First-principles data

At the PBEsol level, La2S2Se in #71 shows a directionally averaged hole effective mass (harmonic mean) of 0.640 mₑ, a Hill shear modulus of 14.77 GPa, a Young's modulus (Voigt–Reuss–Hill average) of 40.40 GPa, a polycrystalline Poisson's ratio ν (Hill average) of 0.368 and a longitudinal wave velocity of the polycrystalline aggregate of 4.033 km/s. According to rVV10, Ge2STe3 in Cm (+0.8% biaxial strain in the (001) plane) (remark: doubtful: a label or description may not fit the structure that was computed) has a cell volume per atom of 33.3 Å³/atom. At the PBEsol level, Mg2Hg5S7 in R3m (+4.5% shear strain between [0001] and [1-100]) (remark: without LO-TO splitting) shows a highest Γ-point phonon frequency of 356 cm⁻¹. At the SevenNet-l3i5 (machine-learned potential) level, AlIn4PSb4 in #160 shows a cell volume per atom of 33.0 Å³/atom. At the HSE06 level, Al2InP2As in #119 (-3% biaxial strain in the (110) plane) shows a calculated minimum vertical band gap of 2.277 eV, a strain energy per atom of 16.14 meV/atom and an average of the two in-plane principal stresses (tension taken as positive) of -3.872 GPa. According to PET-MAD-S 1.6 (machine-learned potential), Al2ZnY3 in #123 has a Hill shear modulus of 37.38 GPa, a Young's modulus (Voigt–Reuss–Hill average) of 93.39 GPa, a C11 of 92.40 GPa, a C12 of 46.14 GPa, a C13 of 48.16 GPa and a C33 of 88.83 GPa. At the PBEsol+SOC level, SnCoMn2 in #216 shows a density of states N(E) averaged over approximately E_F ± 0.2 eV of 1.336 states/eV per atom and a magnitude of the largest atomic orbital magnetic moment of 0.070 μB. At the PBEsol level, CoMo2B2 in #71 (+0.5% biaxial strain in the (001) plane) shows a density of states N(E) averaged over approximately E_F ± 0.2 eV of 0.528 states/eV per atom, a strain energy per atom of 1.026 meV/atom and an average of the two in-plane principal stresses (tension taken as positive) of 3.281 GPa. Experiment gives GaN (P63mc) at ambient pressure a volume of 11.52 Å³/atom (diffraction). At the MACE-MPA-0 (machine-learned potential) level, gallium nitride (GaN) in #160 (at 7.5 GPa) shows a cell volume per atom of 11.2 Å³/atom. According to WC, Ag2CaS2 in #139 has a cell volume per atom of 19.6 Å³/atom. According to HSE06, Cu2Nb in #191 (at 12 GPa) has a density of states N(E) averaged over approximately E_F ± 0.2 eV of 0.185 states/eV per atom and an average band velocity magnitude at E_F of 7.235 10⁵ m/s. According to PBEsol, AlGa3PN3 in #6 (+0.8% uniaxial strain along [100]) (remark: without LO-TO splitting) has a highest Γ-point phonon frequency of 617 cm⁻¹. At the PET-MAD-S 1.6+D3(BJ) (machine-learned potential) level, CaKI2Br in #1 (+3% biaxial strain in the (001) plane) shows a strain energy per atom of 4.637 meV/atom and an average of the two in-plane principal stresses (tension taken as positive) of 0.634 GPa. At the PBEsol level, Ti3NbZn2 in P4/mmm shows a D_calc of 6.499 g cm⁻³, an average nearest-neighbor distance ⟨d_NN⟩ of 2.727 Å, an a of 3.209 Å, a c-axis length of 9.110 Å and a mean distance between the zinc site and the 14 closest atoms of 2.907 Å. At the HSE06 level, In2Mg in #15 shows a density of states N(E) averaged over approximately E_F ± 0.2 eV of 0.405 states/eV per atom. At the PBEsol level, Ba4Cd4SiGe3 in I4mm shows a bulk modulus B_0 of 37 GPa.